[SevenNet-l3i5 (machine-learned potential)] tetragonal ordered Cd₀.₂Hg₀.₈Te [I4̄m2, no. 119]: elastic constant C44 = 17.77 GPa, Poisson's ratio (Hill average) = 0.340, longitudinal speed of sound in a polycrystal = 2.664 km/s, transverse speed of sound in a polycrystal = 1.310 km/s, elastic Debye temperature = 131.7 K
[r2SCAN] hexagonal NW [P6₃mc, no. 186], neutral nitrogen vacancy, W-rich environment, 36 atoms per supercell (remark: doubtful: it includes the strain energy of another functional's geometry): formation energy = 1.27 eV
[HSE06@PBE] trigonal MoSeTe [P3m1, no. 156], atomically thin sheet, 2 layers thick (remark: doubtful): ionization energy = 5.63 eV
[PET-OMat-S (machine-learned potential)] orthorhombic Co₂NiSi₃Ti₃ [Amm2, no. 38], (110) facet, 3.5 Å thick film: surface energy = 2.22 J/m2
[PBE] monoclinic ordered Sn₀.₆₂₅Ge₀.₁₂₅Si₀.₂₅ [Cm, no. 8]: volume = 30.5 Å³/atom
[PBEsol] trigonal AuCuSb₂ [P3̄m1, no. 164], (101̄0) facet, 7.5 Å thick film: work function = 4.34 eV
[PBEsol] rhombohedral LaRbS₂ [R3̄m, no. 166], neutral sulfur vacancy, supercell of 28 atoms (remark: doubtful: the moment doesn't fit the electron count, so bands are partly filled on this k-mesh): computed widest gap near the Fermi level = 1.887 eV, computed gap between filled and empty levels = 0.000 eV; vs experiment: LaRbS2 (R-3m): band gap = 3.84 eV (doped, band edge in photoluminescence excitation)
[PBE+D3] monoclinic ordered Ge₁.₅Si₁.₅N₄ [Pm, no. 6], germanium-site indium (site 3 of 3), sublattice concentration 1/6 (remark: doubtful: it includes the strain energy of another functional's geometry): substitution energy = 3.23 eV
[PBE] monoclinic Mo₅Nb [P2/m, no. 10], (100) facet, 8.3 Å thick film: density of states within about 0.2 eV of the Fermi level = 0.860 states/eV per atom
[LDA] rhombohedral Bi₂PbTe₄ [R3m, no. 160], atomically thin sheet, 2 layers thick (remark: doubtful): work function = 5.75 eV
[PBE] Ga3Al2P5 [R3m], (11-20) surface, 3.9 Å film: ionization energy = 5.77 eV
[PBEsol] cubic CoCu₂ [Fm3̄m, no. 225], (311) facet, 4.9 Å thick film: mean distance to the nearest neighbour = 2.365 Å, distance between the film's outermost nuclei = 3.408 Å, shortest distance between two atoms = 2.332 Å
[WC] orthorhombic PdSi, (001) facet, 15.4 Å thick film: density of states within about 0.2 eV of the Fermi level = 0.381 states/eV per atom
[HSE06+D3(BJ)] monoclinic ordered Mg₀.₇₅Zn₀.₂₅O [C2/m, no. 12], (010) facet, 7.6 Å thick film: electron affinity = 2.91 eV
[vdW-DF-C09] Cu3Au-type MnZn₃, neutral oxygen interstitial, supercell of 32 atoms (remark: not the ground state; doubtful): net spin moment of the cell = 21.26 μB
[MACE-MPA-0 (machine-learned potential)] hexagonal CSTiW [P6̄m2, no. 187], neutral sulfur vacancy (next to 6 W), 32-atom supercell, referenced to the pure elements: formation energy = 2.09 eV